{"compound": "TiPd2Sb", "space_group": "No. 123", "method": "PET-OMAD-S (machine-learned potential)", "elastic constant C44 [GPa]": 43.91, "Poisson's ratio (Voigt–Reuss–Hill average)": 0.378, "isotropic aggregate V_P [km/s]": 4.617, "transverse elastic wave velocity in the polycrystal [km/s]": 2.045, "θ_D from elastic constants [K]": 271.0}
{"compound": "K3Nb2BiO9", "space_group": "No. 164", "method": "PBEsol", "B_0 [GPa]": 162}
{"compound": "LiSr2LaSe4", "space_group": "No. 10", "method": "HSE06", "transverse elastic wave velocity in the polycrystal [km/s]": 2.378, "θ_D from elastic constants [K]": 256.9}
{"compound": "Cd2Zn3O5", "space_group": "No. 160", "method": "r2SCAN", "V/N [Å³/atom]": 13.4}
{"compound": "BaCrF6", "space_group": "R-3m", "method": "MACE-MPA-0 (machine-learned potential)", "V/N [Å³/atom]": 15.2, "observed": "volume = 13.83 Å³/atom (diffraction)"}
{"compound": "HfTaWMo", "space_group": "No. 35", "method": "PET-OMat-S (machine-learned potential)", "softest optical mode frequency at q = 0 (negative if unstable) [1/cm]": 66.09}
{"compound": "SnSeS4", "space_group": "No. 10", "method": "r2SCAN+rVV10", "theoretical band gap [eV]": 1.19}
{"compound": "In3GaSe4", "space_group": "No. 160", "system": "uniaxial strain ε = -0.8% along [11-20]", "method": "MACE-MPA-0+D3(BJ) (machine-learned potential)", "V/N [Å³/atom]": 28.7}
{"compound": "MgTiRhAl", "space_group": "F-43m", "system": "on the lattice of MgTiRhGa", "method": "PBEsol", "static dielectric constant": 40.7}
{"compound": "V3Fe", "space_group": "No. 223", "system": "(001) biaxial strain, ε = -2.25%", "method": "r2SCAN", "calculated density [g/cm^3]": 7.276, "mean nearest-neighbour (NN) spacing [Å]": 2.343, "minimum first-shell coordination distance d_min of V [Å]": 2.255, "longest center-to-vertex distance in the V coordination polyhedron [Å]": 2.832, "perpendicular strain ε_⊥ along the (001) normal [%]": 1.433}
{"compound": "Sc2AlIn", "space_group": "No. 225", "method": "MS2", "density of states within about 0.2 eV of the Fermi energy [states/eV per atom]": 0.477, "⟨v_F⟩ [10⁵ m/s]": 2.991}
{"compound": "AuTi2As3", "space_group": "No. 115", "method": "HSE06", "enthalpy of formation [eV/atom]": -0.56}
{"compound": "TaPdRhAl", "space_group": "No. 139", "method": "HSEsol", "B_0 [GPa]": 235}
{"compound": "CdN6", "space_group": "No. 5", "system": "uniaxial strain ε = +2.4% along [100]", "method": "HSE06", "theoretical band gap [eV]": 3.52}
{"compound": "ZrIrRhIn", "space_group": "No. 119", "method": "HSE06", "enthalpy of formation [eV/atom]": -0.93}
{"compound": "Pb5S2Se2Te", "space_group": "R3m", "system": "+2% uniaxial strain along [0001], other dimensions held", "method": "r2SCAN", "remark": "without LO-TO splitting", "highest phonon wavenumber at q = 0 (without LO–TO splitting) [1/cm]": 217}
{"compound": "AgInGa", "space_group": "Ima2", "method": "PBEsol", "B_0 [GPa]": 72}
{"compound": "Y2CdCu", "space_group": "No. 123", "method": "N12", "density of states within about 0.2 eV of the Fermi energy [states/eV per atom]": 0.843, "⟨v_F⟩ [10⁵ m/s]": 2.835}
{"compound": "Au2TiF6", "space_group": "No. 162", "method": "WC", "theoretical lowest direct band-gap energy E_dir [eV]": 0.918}
{"compound": "Ni2Ge", "space_group": "No. 194", "system": "(0001) biaxial strain, ε = +1%", "method": "HSE06", "V/N [Å³/atom]": 11.6}
{"compound": "Ga2Sc3N5", "space_group": "No. 160", "method": "r2SCAN", "remark": "without LO-TO splitting", "highest phonon wavenumber at q = 0 (without LO–TO splitting) [1/cm]": 720}
{"compound": "Ti3Zn2Al", "space_group": "No. 123", "method": "SevenNet-0 (machine-learned potential)", "VRH shear modulus G [GPa]": 26.48, "isotropic Young's modulus in the Voigt–Reuss–Hill (VRH) scheme [GPa]": 74.21, "elastic constant C11 [GPa]": 141.3, "elastic constant C12 [GPa]": 116.6, "elastic constant C13 [GPa]": 112.9, "elastic constant C33 [GPa]": 164.7}
{"compound": "Mg3ZnSTe3", "space_group": "R3m", "method": "MACE-MPA-0 (machine-learned potential)", "softest optical mode frequency at q = 0 (negative if unstable) [1/cm]": 32.70}
{"compound": "NiCuAl", "space_group": "Cmcm", "method": "LDA", "V/N [Å³/atom]": 11.3}